| formula | symmetry | case | functional | remark | result | observed |
|---|---|---|---|---|---|---|
| β-Ga2O3 | C2/m | Ga-site Sn (Sn_Ga) (4-fold site), Sn doping level: 12.5% | r²SCAN | doubtful | total magnetic moment per cell 0.375 μB; largest atomic spin magnetic moment 0.101 μB | - |
| Al2PAs(11-20) surface | R3m | 11.8 Å thick film | DFT-LDA | doubtful: it includes the strain energy of another functional's geometry | γ_surf 1.03 J m-2 | - |
| Cd2ZnSe3 | P3m1 | Zn-site Al (Al_Zn) (site 2 of 2), 1/6 substitution | GGA-PBEsol | - | calculated largest energy gap near the Fermi level 0.385 eV; calculated E_LUMO − E_HOMO 0.000 eV | undoped Cd2ZnSe3 (alloy, P63mc): band gap = 1.99 eV (295 K, photoluminescence) |
| Hf4CN2 | I4/mmm | neutral Hf vacancy (V_Hf) (5-fold site), 35-atom simulation cell | GGA-PBE | - | DOS within ~0.4 eV of EF 0.401 states/eV per atom | - |
| rutile MgF2(100) surface | - | 11.6 Å thick film | GGA-PBEsol | - | γ_surf 0.77 J m-2 | - |
| zinc-blende SiGe | F-43m | (110) surface, 11.9 Å film, hydrogen-capped | HSE | - | conduction band minimum below the vacuum level 3.20 eV | - |
| GaAlN2 | R3m | Ga-site Sn (Sn_Ga) (site 2 of 4), Sn doping level: 25% | rev-vdW-DF2 | doubtful: the moment doesn't fit the electron count, so bands are partly filled on this k-mesh | total magnetic moment per cell 0.531 μB; largest atomic spin magnetic moment 0.128 μB | - |
| Cd2SeTe(11-20) surface | R3m | 8.9 Å thick film | HSE06@PBE | - | calculated minimum direct energy gap 2.045 eV | - |
| In4TeSe2S | R3m | - | PBE+D3(BJ) | - | a-axis lattice constant 4.078 Å; c-axis length 49.87 Å | - |
| Mo6C5 | C2/m | - | GGA-PBEsol | - | average volume per atom 11.0 Å3/atom | - |
| PdZnAl | - | thin film exposing the (110) face, thickness of about 8 Å, with substitution of the outermost Zn by Hg | revPBE | - | WF 3.95 eV | - |
| RhCo(10-10) surface | R-3m | 6.1 Å thick film | GGA-PBE | - | magnetic moment 1.30 Bohr magnetons per atom | - |
| CsTlI2 | P-3m1 | - | SevenNet-l3i5 (machine-learned potential) | - | average volume per atom 51.5 Å3/atom | - |
| cubic diamond (C) | - | (111) face, 6.2 Å layer with hydrogen surface passivation | r²SCAN | - | IP 3.89 eV | - |
| beta-AgMgSb | - | Sb-site Si (Si_Sb), 1/8 substitution | PET-OMat-S (machine-learned potential) | - | substitution energy E_sub 0.96 eV | - |
| Ta3NbV2N6 | P-6 | - | PET-OMat-S (machine-learned potential) | - | B0 294 GPa | - |
| tetragonal TlInTe2 | - | - | MS2 | - | calculated band gap 0.40 eV | band gap = 0.86 eV (indirect) |
| Ga4SeS3 | P3m1 | neutral Se-on-S antisite (Se_S) (site 1 of 3), 32-atom supercell, referenced to the pure elements | PBE+D3(BJ) | - | ΔEf 0.35 eV | - |
| KLiTiN2 | P-4m2 | - | HSEsol | - | calculated band gap 2.83 eV | - |
| HfTiC(11-20) surface | R3m | 4.8 Å thick film | PET-OMAD-S (machine-learned potential) | - | γ_surf 2.70 J m-2 | - |
| AlGaMgO4(11-20) surface | R3m | 4.7 Å thick film | GGA-PBEsol | - | IP 6.50 eV | - |
| YVO4(110) surface | I41/amd | 5.0 Å thick film | WC | - | conduction band minimum below the vacuum level 4.23 eV | - |
| HfSn3S8 | R-3m | neutral S vacancy (V_S) (next to 3 Sn), 24-atom supercell, referenced to the pure elements | GGA-PBE | - | ΔEf 0.95 eV | - |
| Ta4W2CN5 | Pm | - | PET-OMat-S (machine-learned potential) | - | G_VRH 163.7 GPa; Hill-averaged Young's modulus 419.4 GPa; highest phonon frequency at q = 0 for the cell used in the calculation 715.4 cm^-1 | - |